Computed values

ilmenite-type ZnGeO3 (space group R-3)
functional: r2SCAN
V/N: 9.9 Å^3/atom

Nb5As4 (space group I4/m)
functional: r2SCAN
V/N: 18.9 Å^3/atom

double perovskite BiYBa2O6 (space group #225)
functional: r2SCAN
V/N: 15.9 Å^3/atom
experimental value: volume 15.73 Å³/atom (diffraction)

Ti5S8 (space group #12)
functional: r2SCAN
V/N: 18.1 Å^3/atom

AgBa2O3 (space group #71)
functional: r²SCANh
V/N: 18.1 Å^3/atom

PbMn2O6 (space group P-31m)
functional: r²SCAN+U
V/N: 10.7 Å^3/atom

CaNa2I4 (space group #65)
functional: r²SCAN+rVV10
V/N: 36.7 Å^3/atom

Ti7Fe9O24 (space group #1)
functional: r²SCAN+U
V/N: 10.5 Å^3/atom

MgSnO3 (space group R3c)
functional: PBEsol
V/N: 11.2 Å^3/atom

Ni2TiO4 (space group Fd-3m)
functional: r2SCAN
V/N: 10.3 Å^3/atom

ZrSc2N3 (space group #71)
functional: r2SCAN
V/N: 11.6 Å^3/atom

Al6Rh5Fe (space group #164)
functional: r2SCAN
V/N: 12.9 Å^3/atom

Fe3MnTa2 (space group #194)
functional: PBEsol
V/N: 12.5 Å^3/atom

Fe10O11 (space group #2)
functional: r²SCAN+U
V/N: 10.4 Å^3/atom

BeNa2B2O5 (space group #15)
functional: r2SCAN
V/N: 10.3 Å^3/atom
experimental value: volume 10.51 Å³/atom (293 K, diffraction)

Mn5O8 (space group #12)
functional: HSE06
V/N: 10.4 Å^3/atom
experimental value: volume 10.42 Å³/atom (diffraction)

cubic Li3Bi (space group Fm-3m)
functional: HSEsol
V/N: 18.2 Å^3/atom

Li8Sb2Te (space group #71)
functional: r2SCAN
V/N: 19.2 Å^3/atom

V3PaO6 (space group #146)
functional: r²SCAN+rVV10
V/N: 11.4 Å^3/atom

AlInO3 (space group #194)
functional: HSE06
V/N: 10.8 Å^3/atom

SrBr2 (space group #62)
functional: r2SCAN
V/N: 35.2 Å^3/atom
experimental value: volume 37.65 Å³/atom (diffraction)

Ta3GaN (space group Pm-3m)
functional: r2SCAN
V/N: 15.0 Å^3/atom

LuNiGa (space group Pnma)
functional: r2SCAN
V/N: 16.8 Å^3/atom

Al4ThC4 (space group #87)
functional: r2SCAN
V/N: 12.5 Å^3/atom

Nb3Mn3C (space group Fd-3m)
functional: PBEsol
V/N: 12.9 Å^3/atom

BeCaO2 (space group #152)
functional: r2SCAN
V/N: 10.5 Å^3/atom

GeSe (space group #166)
functional: r2SCAN
V/N: 25.1 Å^3/atom
experimental value: GeSe (Pnma): volume 22.91 Å³/atom (diffraction)

NiCo (space group #187)
functional: r2SCAN
V/N: 10.6 Å^3/atom

Co5Ti3 (space group #229)
functional: r2SCAN
V/N: 12.6 Å^3/atom

orthorhombic NiLuO3
functional: r2SCAN
V/N: 10.2 Å^3/atom
experimental value: NiLuO3 (P21/c): volume 10.31 Å³/atom (diffraction)

CrCu2Te3 (space group #12)
functional: r2SCAN
V/N: 23.5 Å^3/atom

ZnCu3 (space group #187)
functional: r2SCAN
V/N: 11.9 Å^3/atom